DFT results

Formula & Space group & Case & Theory & Remark & Result & measured \\
\hline
NiCo₂Si₆ & C2/m, monoclinic & neutral Ni vacancy, 36-atom cell & PBE & - & D(E) averaged from about 0.4 eV below to about 0.4 eV above EF 0.272 states/eV per atom & - \\
(100) MnVC surface & I4̄m2, tetragonal & 7.9 Å film & PBEsol & doubtful & D(E) averaged from about 0.2 eV below to about 0.2 eV above EF 1.044 states/eV per atom & - \\
Cu₂La & P6/mmm, hexagonal & neutral La vacancy, 36-atom cell, La-rich & PBEsol & - & E_form 3.53 eV & - \\
ordered Sn₀.₀₆₂₅Ge₀.₈₁₂₅Si₀.₁₂₅ & P3m1, trigonal & P at the Ge position (site 8 of 13), 1 in 39 & PBE & doubtful & substitution energy E_sub -0.19 eV & - \\
Nb₂LiNaO₆ & R3, rhombohedral & Hg at the Li position, 1 in 4 & MACE-MPA-0+D3(BJ) (machine-learned potential) & - & substitution energy E_sub 3.86 eV & - \\
Ti (titanium) & - & slab cut parallel to the (101̄0) plane, about 13 Å thick, with Ta for the outermost Ti & PW91 & - & D(E) averaged from about 0.2 eV below to about 0.2 eV above EF 1.415 states/eV per atom & - \\
ZrHfS₂Se₂ & C2, monoclinic & - & PBEsol & - & average volume per atom 30.0 Å³/atom & - \\
(001) Ta₂HfSi₆ surface & C222, orthorhombic & 19.9 Å film & PBEsol & - & surface energy γ 2.61 J/m2 & - \\
NbScSi₂ & Pmn2₁, orthorhombic & - & PBE & - & average volume per atom 16.6 Å³/atom & - \\
alpha-Si3N4 & P31c & Ge substituting for N (site 2 of 4), 1 in 16 & HSE06 & - & computed width of the largest electronic gap close to EF 2.170 eV; computed highest occupied to lowest unoccupied eigenvalue gap 0.000 eV & undoped Si3N4 (P31c): optical gap 5.6 eV (powder, diffuse reflectance edge) \\
(100) CsO₃Cl surface & Pmn2₁, orthorhombic & 6.6 Å film & HSE06@PBE & - & VBM depth below vacuum 7.42 eV & - \\
Cu₄NaS₃O & P3m1, trigonal & - & MACE-MPA-0 (machine-learned potential) & - & average volume per atom 16.1 Å³/atom & - \\